First-principles data

Calculations on AsBa4ISe2 (P2/m) with PET-MAD-S 1.6+D3(BJ) (machine-learned potential) yield a bulk modulus B0 of 35 GPa.
Calculations on MgPb2S5Sn2 (R-3m) with PET-OMat-S (machine-learned potential) yield a bulk modulus B0 of 55 GPa.
With PET-OMAD-S (machine-learned potential), we obtain for Al4BSb5 (Imm2) a bulk modulus B0 of 56 GPa.
Calculations on Ge3Pd4Pt2 (Amm2) with DFT-PBEsol yield a bulk modulus B0 of 192 GPa.
Calculations on anti-NiAs-type BRh with DFT-r2SCAN yield a bulk modulus B0 of 294 GPa.
With DFT-PBEsol, we obtain for OsV2 (P-3m1) a bulk modulus B0 of 284 GPa.
Calculations on Se2SnZn (P6_3mc) with rVV10 yield a bulk modulus B0 of 28 GPa.
Calculations on LiFeHf2O6 (R3) with MACE-MPA-0 (machine-learned potential) yield a bulk modulus B0 of 125 GPa.
Calculations on V6PtGa (Pm-3) with PET-OMat-S (machine-learned potential) yield a bulk modulus B0 of 183 GPa.
Calculations on SrHfPdAs2 (I-4m2) with PET-OMat-S (machine-learned potential) yield a bulk modulus B0 of 60 GPa.
Calculations on Os2PbTi (Fm-3m) with DFT-HSE06 yield a bulk modulus B0 of 247 GPa.
Calculations on ordered BaHf0.5Ti0.5RhP2 (C222) with DFT-PBEsol yield a bulk modulus B0 of 80 GPa.
Calculations on BeCd4Te6Zn (Cm) with DFT-HSE06 yield a bulk modulus B0 of 44 GPa.
Calculations on YGaN2 (P3m1) with DFT-PBEsol yield a bulk modulus B0 of 129 GPa.
With MACE-MPA-0+D3(BJ) (machine-learned potential), we obtain for ordered Si0.25Ge0.75S2 (I-42m) a bulk modulus B0 of 21 GPa.
Calculations on perovskite F3KZn with PET-OMAD-S (machine-learned potential) yield a bulk modulus B0 of 77 GPa. Experimentally, it has a bulk modulus of 77.6 GPa (from measured elastic constants).